Simulation summary

r2SCAN+rVV10 predicts that Al4(P2S6)3 [C2, no. 5] has a volume of 20 Å³ per atom.

r²SCAN predicts that Lu3CuO5 [Pm, no. 6] has a density of 8.62 g/cm³, an energy above competing phases of 90 meV/atom and a cohesive energy of 6.67 eV/atom.

HSE gives R8 Ge a calculated band gap of 0.0 eV.

r²SCAN gives the (001) face of Li4SrLa3V6O18 [P4/mmm, no. 123] a surface energy of 1.0 J/m².

r2SCAN+rVV10 gives LiTl2CuSiTe4 [C222] a net magnetic moment of 0.0 μB per atom.

r2SCAN+rVV10 predicts that the (100) surface of BaSr3Ag4Bi4 [C2/m] has a work function of 1.6 eV.

r²SCAN predicts that Y2CoTi2N5 [Cm] has a formation energy of -1.5 eV per atom.

r2SCAN, with a core hole predicts that WMoO6 [P212121] (element: O) has a mean O 1s binding energy with a core hole of 527.86 eV and a range of the O 1s binding energies over the sites of 0.19 eV.

r2SCAN+rVV10 predicts that PdGaS3 [P2/m, no. 10] has a density of 4.36 g/cm³, an energy above competing phases of 46 meV/atom and a cohesive energy of 3.90 eV/atom.

G₀W₀@HSE06 with spin-orbit coupling gives hexagonal Bi2Ge2Te5 [P-3m1, no. 164] (start: HSE06) an inversion energy by G0W0 (negative if inverted) of -1.01 eV.

r²SCAN predicts that Ta2B2C [P-6m2, no. 187] has a net magnetic moment of 0.0 μB per atom.

derived from evGW0 from r2SCAN and from G₀W₀@r2SCAN predicts that Hf2N2S [Immm, no. 71] has a widening by evGW0 of the gap by G0W0 of 0.12 eV.

r²SCAN gives SrCoMoN3 [P21/m, no. 11] a density of 5.58 g/cm³, an energy above competing phases of 105 meV/atom, a cohesive energy of 4.99 eV/atom and a states at Fermi level of 0.28 per eV per atom.

r²SCAN predicts that the (110) face of Ti2CoNi [Pm-3m, no. 221] has a surface energy of 2.0 J/m².

r²SCAN predicts that Ca4Nd4Cu3Al2O16 [I4/mmm, no. 139] has a density of 5.71 g/cm³ and an energy above competing phases of 85 meV/atom.

r2SCAN+U gives LaNiInRuO6 [P2/c, no. 13] a volume of 12 Å³ per atom.

r2SCAN+U predicts that Cu4Co2O5 [Pc, no. 7] has a calculated band gap of 0.0 eV.

r²SCAN predicts that BaCoZnAs2 [Imma] has a formation energy of -0.7 eV per atom.

r²SCAN predicts that CaRuInGe2 [P21/m] (no spin) has a density of 6.41 g/cm³, a cohesive energy of 4.13 eV/atom and a states at Fermi level of 0.324 per eV per atom.

r2SCAN+rVV10 predicts that ScAs3S6 [P-1, no. 2] has a volume of 23 Å³ per atom.

r2SCAN+DMFT at 600 K with a fixed double counting gives Lu2FeCoC2 [P-4m2, no. 115] (double counting: fixed, bands: r2scan, kelvin: 600) a magnetic ions' share of the states at the poorer edge of the gap by DMFT, taken as 0 if there is no gap or a wide band sets it of 0.00 %.

r2SCAN+rVV10 gives Zn2(CO3)S [Pmma] a formation energy of -1.3 eV per atom.

GGA-PBEsol predicts that Zr3Ta2N4 [P63/mmc, no. 194] has a bulk modulus of 276 GPa.

r2SCAN+U+rVV10 predicts that VSbO4Se [P21, no. 4] has a largest atomic moment of 1.54 μB, a magnetisation of 0.00 T and a lead of parallel spins over the best other order of -4 meV per magnetic atom.

r²SCAN predicts that Ir4Si3 [R-3m] has a net magnetic moment of 0.0 μB per atom.

r²SCAN predicts that TiFeGe [Pnma, no. 62] has a net magnetic moment of 0.7 μB per atom.

r²SCAN gives full-Heusler Co2FeGe a net magnetic moment of 1.5 μB per atom. Experiment gives Co2FeGe (Fm-3m) a saturation moment per atom of 1.385 μB (full-Heusler).

r²SCAN gives Ti3S [Cmcm, no. 63] a bulk modulus of 149 GPa.

r²SCAN predicts that LiSr2FeN2 [P42/mnm, no. 136] has a formation energy of -0.6 eV per atom.

r²SCAN gives Cu2RhO2F [P-1, no. 2] (remark: the magnetic order is undecided) a net magnetic moment of 0.0 μB per atom.

r2SCAN+rVV10 gives Mo2Sb3P2 [P1] a formation energy of -0.4 eV per atom.

r²SCAN gives TaMo2GaB4 [Pmmm, no. 47] a bulk modulus of 269 GPa.